Calculated properties

- SmLa (R-3m), +1.5% uniaxial strain along [1-100]: DFT-PBE atomic volume 37.4 Å³/atom
- cubic perovskite BaMoO<sub>3</sub>: PW91+U atomic volume 13.5 Å³/atom
- Sn<sub>5</sub>Ge (No. 22), -2% biaxial strain in the (001) plane: PET-OMAD-S (machine-learned potential) atomic volume 24.9 Å³/atom
- 2H-SiC (P63mc), +1.2% uniaxial strain along [1-100]: GFN1-xTB (tight binding) atomic volume 11.4 Å³/atom; vs measured: unstrained SiC (P63mc): volume 10.34 Å³/atom (diffraction)
- Sc<sub>2</sub>Ni<sub>21</sub>B<sub>6</sub> (No. 225): DFT-PBE atomic volume 10.1 Å³/atom; vs measured: volume 10.25 Å³/atom (293 K, diffraction)
- InGaPAs (No. 25): PW91 atomic volume 25.0 Å³/atom
- In2GaAlO6 (Cm), +3% biaxial strain in the (001) plane: MACE-MPA-0 (machine-learned potential) atomic volume 12.8 Å³/atom
- tellurium-I, +3.6% biaxial strain in the (0001) plane: DFT (LDA) atomic volume 32.3 Å³/atom; vs measured: unstrained Te (P3121): volume 34.00 Å³/atom (diffraction)
- Sr2SnTiO6 (P4/mmm): TPSS atomic volume 12.9 Å³/atom
- YInN<sub>2</sub> (No. 123), at 3 GPa: MS2 atomic volume 13.5 Å³/atom
- baddeleyite-type TiO2 (P21/c), +2% biaxial strain in the (100) plane: DFT-PBEsol atomic volume 9.8 Å³/atom; vs measured: unstrained TiO2 (P21/c): volume 8.68 Å³/atom (diffraction)
- Na2Au2TeSe (P4mm), at 0.5 GPa: DFT-PBEsol atomic volume 22.5 Å³/atom